Simulation summary

chalcopyrite AgGaSe₂, Sb_Se, Sb doping level: 25% by DFT-PBEsol → cell length a 5.976 Å, cell parameter along the c axis 11.50 Å, average distance from the impurity site to the 4 nearest atoms 2.635 Å, atomic volume change ΔΩ/Ω_0 4.670 %
Ge₃Si (P3m1), In_Si (site 3 of 3), on 1 of 9 sublattice sites by DFT-PBE → cell length a 4.020 Å, cell parameter along the c axis 19.98 Å, average distance from the impurity site to the 4 nearest atoms 2.610 Å, atomic volume change ΔΩ/Ω_0 1.482 %
O'3-NaNiO₂ (C2/m) by DFT-PBEsol → cell length a 5.355 Å, cell length b 2.831 Å, cell parameter along the c axis 5.518 Å, cell angle beta (conventional cell) 110.8 ° [observed: a = 5.319, b = 2.845, c = 5.583 Å (Rietveld refinement of powder X-ray and neutron diffraction, on the paper's own axes)]
tetragonal AgO by DFT-PBEsol → cell length a 6.754 Å, cell parameter along the c axis 9.234 Å [observed: a = 6.833, c = 9.122 Å (diffraction)]
PtPd₅Si₃ (Amm2) by DFT-r2SCAN → cell length a 3.559 Å, cell length b 11.09 Å, cell parameter along the c axis 6.486 Å
Mg2SnCdSe4 (P4/mmm) by DFT-PBEsol → cell length a 4.006 Å, cell parameter along the c axis 11.26 Å
Sn7S2Se5 (C2/m) by DFT-PBEsol → cell length a 18.18 Å, cell length b 4.173 Å, cell parameter along the c axis 10.17 Å, mass density 5.984 g/cc, mean nearest-neighbour distance 2.917 Å, cell angle beta (conventional cell) 111.9 °
Na₂MgC₂O₆ (R3̄) by DFT-r2SCAN → cell length a 4.929 Å, cell parameter along the c axis 16.25 Å [observed: a = 4.939, c = 16.382 Å (single crystal, synchrotron single-crystal XRD)]